First-principles data

r2SCAN+D3(BJ) run on Pt₂HfS₆ (space group R-3, no. 148) finished: formation energy = -0.90 eV atom⁻¹
PBEsol run on SnAg₅ (space group C2, no. 5) (remark: without LO-TO splitting) finished: top zone-centre optical mode = 167 cm-1
HSE06 run on NiK₂Se₂ (space group Immm, no. 71) finished: calculated band gap = 2.02 eV
MACE-MPA-0 (machine-learned potential) run on IrY (space group P6₃/mmc, no. 194) finished: V/N = 23.3 Å^3/atom; vs lab value: IrY (Pm-3m): volume = 19.65 Å³/atom (diffraction)
HSE06+BSE run on La₂RbCsO₄ (space group P-6m2, no. 187), +3% biaxial strain parallel to (0001), zero out-of-plane strain finished: BSE refractive index at 589 nm = 2.058
PBEsol run on Pt2CoIn (space group P4/mmm), on the lattice of Pt2AuIn finished: magnetic moment = 0.49 μB/atom
HISS run on Pd₃Ge (space group Pm-3m, no. 221), in the unit cell of Pd₃Sn finished: electronic DOS in a window of about ±0.2 eV centered on the Fermi energy = 0.229 states/eV per atom, mean carrier speed at the Fermi energy = 3.337 10⁵ m/s
PET-OMat-S (machine-learned potential) run on PbHgCu₂S₄ (space group I-42m, no. 121), in the unit cell of Cu₂HgGeS₄ (remark: without LO-TO splitting) finished: top zone-centre optical mode = 327 cm-1
r2SCAN run on BaMgAlSn2 (space group I-4m2), +2.25% shear strain between [001] and [100] finished: lowest zone-center optical phonon frequency (negative if imaginary) = 45.24 cm-1
HSE06 run on CuAu-ordered Ga₀.₅Al₀.₅N, shear strain of +1.12% between the [100] and [001] directions finished: calculated band gap = 4.21 eV
PET-OMat-S (machine-learned potential) run on beta-MoB, (010) plane strained biaxially by +0.5% (remark: without LO-TO splitting) finished: top zone-centre optical mode = 628 cm-1
PBEsol run on MgBaCs₂I₂Br₄ (space group I4/mmm, no. 139) finished: electron band mass = 0.30 m_e
vdW-DF-C09 run on RbHgScF6 (space group P312) finished: V/N = 18.6 Å^3/atom
HSE06 run on Ti3Cu (space group Immm) (remark: doubtful: it relaxed to a cell whose proportions differ from the given one's by over 8%) finished: electronic DOS in a window of about ±0.2 eV centered on the Fermi energy = 1.090 states/eV per atom, mean carrier speed at the Fermi energy = 2.593 10⁵ m/s
PET-MAD-S 1.6 (machine-learned potential) run on AuKSe₂ (space group P4/mbm, no. 127), (100) plane strained biaxially by -3% (remark: without LO-TO splitting) finished: top zone-centre optical mode = 230 cm-1; vs lab value: unstrained AuKSe2 (P4/mbm): highest zone-centre phonon = 231 cm⁻¹ (far-infrared absorption)
r2SCAN run on Rb₄HI₃ (space group Cmmm, no. 65) finished: maximum phonon frequency at Γ (simulation cell) = 361.8 cm-1